First-principles data

Task: estimate the HSE06 result for ZnMgS2 [Pmc21, No. 26] (-2.4% uniaxial strain parallel to [010]).
Answer: computed band gap 3.8 eV

Task: estimate the MACE-MPA-0 (machine-learned potential) result for Ti8In [I4/mmm].
Answer: ΔE_f 0.0 eV per atom

Q: What does HSE06 give for BiTaO4 [Pnna]?
A: The computed lowest direct bandgap is 4.463 eV and the median energy of optical transitions is 7.500 eV.
In experiments on BiTaO4 (P-1), the band gap is 2.77 eV (powder, UV-visible diffuse reflectance).

Task: estimate the MS2 result for GaRuMn2 [P4/mmm, No. 123] (at the lattice parameters of Mn2FeGa).
Answer: DOS within ~0.2 eV of E_F 0.697 states/eV per atom, average electron speed at the Fermi level 3.142 10⁵ m/s, spin polarization ratio near the Fermi energy 15.57 % and largest atomic spin magnetic moment 2.287 μ_B

Q: What does rev-vdW-DF2 give for HfSe2 [Pa-3]?
A: The B_0 is 91 GPa.

Task: estimate the PBEsol result for Rb2CaSn2Se4 [C2/m].
Answer: ΔE_f -1.1 eV per atom

Task: estimate the PBEsol result for FrRb2NbTe4 [I-42m].
Answer: ΔE_f -0.7 eV per atom

Task: estimate the AM05 result for Sr2Ba2Se3Te [Pmmm, No. 47] (+1% (001) biaxial strain).
Answer: computed lowest direct bandgap 2.211 eV